DFT results

1. NiCO4 (P21): r²SCAN+U shifted to the HSE06 gap long-wavelength index of refraction 1.73, ion-clamped dielectric constant 3.00, real refractive index (589 nm) 1.76, zero-frequency electronic birefringence Δn(0) 0.169, birefringence at 589 nm 0.188, Abbe's number 30
2. Cs1 Li1 P2 S8 U1 (R3̄c): r²SCAN+rVV10 shifted to the HSE06 gap long-wavelength index of refraction 2.15, ion-clamped dielectric constant 4.61, real refractive index (589 nm) 2.23, zero-frequency electronic birefringence Δn(0) 0.057, birefringence at 589 nm 0.071, threshold energy for direct absorption of 1 per micrometer 2.88 eV
3. Bi1 In1 O3 (R3c): r²SCAN shifted to the HSE06 gap long-wavelength index of refraction 2.25, ion-clamped dielectric constant 5.06, real refractive index (589 nm) 2.34, zero-frequency electronic birefringence Δn(0) 0.051, birefringence at 589 nm 0.066, Abbe's number 20
4. Br6 I2 Pd1 Rb1 (P1): r²SCAN+rVV10 shifted to the HSE06 gap long-wavelength index of refraction 2.65, ion-clamped dielectric constant 7.01, real refractive index (589 nm) 2.26, zero-frequency electronic birefringence Δn(0) 1.046, birefringence at 589 nm 0.895, threshold energy for direct absorption of 1 per micrometer 1.27 eV
5. P2 Rh1 Si3 (P1): r²SCAN shifted to the HSE06 gap long-wavelength index of refraction 3.88, ion-clamped dielectric constant 15.1, real refractive index (589 nm) 4.53, zero-frequency electronic birefringence Δn(0) 0.221, birefringence at 589 nm 0.606, threshold energy for direct absorption of 1 per micrometer 1.59 eV
6. ordered Ba₀.₅Ca₀.₅Te (R3̄m): r²SCAN+rVV10 shifted to the HSE06 gap long-wavelength index of refraction 2.39, ion-clamped dielectric constant 5.71, real refractive index (589 nm) 2.59, zero-frequency electronic birefringence Δn(0) 0.017, birefringence at 589 nm 0.032, threshold energy for direct absorption of 1 per micrometer 2.94 eV
7. SrCaZnF6 (P-31c): r²SCAN shifted to the HSE06 gap long-wavelength index of refraction 1.43, ion-clamped dielectric constant 2.03, real refractive index (589 nm) 1.43, zero-frequency electronic birefringence Δn(0) 0.014, birefringence at 589 nm 0.015, Abbe's number 100
8. rock-salt NaBr: r²SCAN+rVV10 shifted to the HSE06 gap long-wavelength index of refraction 1.69, ion-clamped dielectric constant 2.86, real refractive index (589 nm) 1.72, Abbe's number 37, threshold energy for direct absorption of 1 per micrometer 5.50 eV, theoretical optical absorption onset relative to E_g 0.01 eV; vs lab value: refractive index = 1.6412 (at 589.3 nm), electronic permittivity = 2.6 (NaCl structure, 290 K)
9. F8 Sr2 Zr1 (C2/m): r²SCAN shifted to the HSE06 gap long-wavelength index of refraction 1.55, ion-clamped dielectric constant 2.39, real refractive index (589 nm) 1.56, zero-frequency electronic birefringence Δn(0) 0.012, birefringence at 589 nm 0.012, Abbe's number 86
10. Cu1 Mn1 O7 P2 (C2): r²SCAN+U shifted to the HSE06 gap long-wavelength index of refraction 1.90, ion-clamped dielectric constant 3.62, real refractive index (589 nm) 2.78, zero-frequency electronic birefringence Δn(0) 0.486, birefringence at 589 nm 2.277, threshold energy for direct absorption of 1 per micrometer 2.21 eV
11. Ag1 F6 Ga1 Mg1 (P3̄1c): r²SCAN shifted to the HSE06 gap long-wavelength index of refraction 1.46, ion-clamped dielectric constant 2.13, real refractive index (589 nm) 1.47, zero-frequency electronic birefringence Δn(0) 0.006, birefringence at 589 nm 0.006, Abbe's number 78
12. F6 K1 Tl1 W1 (P3̄1c): r²SCAN+U shifted to the HSE06 gap long-wavelength index of refraction 1.59, ion-clamped dielectric constant 2.54, real refractive index (589 nm) 1.63, zero-frequency electronic birefringence Δn(0) 0.012, birefringence at 589 nm 0.012, threshold energy for direct absorption of 1 per micrometer 3.22 eV
13. Hg1 Na1 P1 S4 (I4̄): r²SCAN+rVV10 shifted to the HSE06 gap long-wavelength index of refraction 2.18, ion-clamped dielectric constant 4.76, real refractive index (589 nm) 2.30, zero-frequency electronic birefringence Δn(0) 0.097, birefringence at 589 nm 0.091, Abbe's number 13
14. Pu1 Rb4 S8 Sm3 (R3̄m): r²SCAN+rVV10 shifted to the HSE06 gap long-wavelength index of refraction 2.11, ion-clamped dielectric constant 4.44, real refractive index (589 nm) 2.20, zero-frequency electronic birefringence Δn(0) 0.123, birefringence at 589 nm 0.167, threshold energy for direct absorption of 1 per micrometer 2.67 eV
15. Co1 Np1 O8 Pb2 (Cmmm): r²SCAN shifted to the HSE06 gap long-wavelength index of refraction 2.46, ion-clamped dielectric constant 6.05, real refractive index (589 nm) 2.91, zero-frequency electronic birefringence Δn(0) 0.300, birefringence at 589 nm 0.461, threshold energy for direct absorption of 1 per micrometer 1.92 eV
16. Cd1 Cs2 F6 Li2 (C2/m): r²SCAN shifted to the HSE06 gap long-wavelength index of refraction 1.48, ion-clamped dielectric constant 2.20, real refractive index (589 nm) 1.49, zero-frequency electronic birefringence Δn(0) 0.014, birefringence at 589 nm 0.015, Abbe's number 82
17. Cl6 Fr2 In1 Y1 (Fm3̄m): r²SCAN+rVV10 shifted to the HSE06 gap long-wavelength index of refraction 1.78, ion-clamped dielectric constant 3.18, real refractive index (589 nm) 1.83, Abbe's number 23, threshold energy for direct absorption of 1 per micrometer 4.05 eV, theoretical optical absorption onset relative to E_g 0.05 eV
18. As1 Ca1 Mg2 N1 (P4/mmm): r²SCAN shifted to the HSE06 gap long-wavelength index of refraction 3.16, ion-clamped dielectric constant 10.0, real refractive index (589 nm) 3.29, zero-frequency electronic birefringence Δn(0) 0.420, birefringence at 589 nm 0.180, threshold energy for direct absorption of 1 per micrometer 0.71 eV
19. Cs2AgScI6 (Fm-3m): r²SCAN+rVV10 shifted to the HSE06 gap long-wavelength index of refraction 2.11, ion-clamped dielectric constant 4.44, real refractive index (589 nm) 2.24, Abbe's number 9.7, threshold energy for direct absorption of 1 per micrometer 3.19 eV, theoretical optical absorption onset relative to E_g 0.06 eV
20. Li4 S4 Zr1 (C2/m): r²SCAN shifted to the HSE06 gap long-wavelength index of refraction 2.28, ion-clamped dielectric constant 5.21, real refractive index (589 nm) 2.54, zero-frequency electronic birefringence Δn(0) 0.120, birefringence at 589 nm 0.349, threshold energy for direct absorption of 1 per micrometer 2.15 eV
21. Mn1 O12 P4 (C2/c): r²SCAN+U shifted to the HSE06 gap long-wavelength index of refraction 1.83, ion-clamped dielectric constant 3.35, real refractive index (589 nm) 1.93, zero-frequency electronic birefringence Δn(0) 0.124, birefringence at 589 nm 0.181, threshold energy for direct absorption of 1 per micrometer 2.13 eV
22. O9 Sn2 Sr3 V1 (C2/m): r²SCAN+U shifted to the HSE06 gap long-wavelength index of refraction 1.97, ion-clamped dielectric constant 3.90, real refractive index (589 nm) 2.02, zero-frequency electronic birefringence Δn(0) 0.086, birefringence at 589 nm 0.100, Abbe's number 31
23. Cs2PaI4Cl2 (C2/m): r²SCAN+rVV10 shifted to the HSE06 gap long-wavelength index of refraction 1.81, ion-clamped dielectric constant 3.28, real refractive index (589 nm) 1.85, zero-frequency electronic birefringence Δn(0) 0.071, birefringence at 589 nm 0.082, Abbe's number 34
24. Br5 Cs1 Hg1 K2 (Immm): r²SCAN+rVV10 shifted to the HSE06 gap long-wavelength index of refraction 1.82, ion-clamped dielectric constant 3.32, real refractive index (589 nm) 1.90, zero-frequency electronic birefringence Δn(0) 0.064, birefringence at 589 nm 0.076, threshold energy for direct absorption of 1 per micrometer 3.00 eV